Q: What does r2SCAN give for YHg2 (P6/mmm)?
A: The volume is 24 Å³ per atom.
When it is measured, the volume is 23.23 Å³/atom (diffraction).

Task: estimate the r2SCAN+rVV10 result for MgHSCl (P6_3mc).
Answer: volume 19 Å³ per atom

Task: estimate the r2SCAN+U result for Cs2MnV2O6Br2 (Cmm2).
Answer: volume 22 Å³ per atom

Task: estimate the r2SCAN+D4 result for Hg3AsSe4I (P31c).
Answer: volume 30 Å³ per atom

Task: estimate the r2SCAN+rVV10 result for LiClO4 (P2_1/m).
Answer: volume 12 Å³ per atom
In experiments on LiClO4 (Pnma), the volume is 12.05 Å³/atom (diffraction).

Task: estimate the r2SCAN+rVV10 result for the cesium beryllium phosphide Cs4BeP2 (R-3m).
Answer: volume 40 Å³ per atom

Q: What does r2SCAN+rVV10 give for NaOH·3H2O (P21)?
A: The volume is 8 Å³ per atom.

Task: estimate the r2SCAN result for the nickel beryllium silicide NiBe2Si (I4/mmm).
Answer: volume 10 Å³ per atom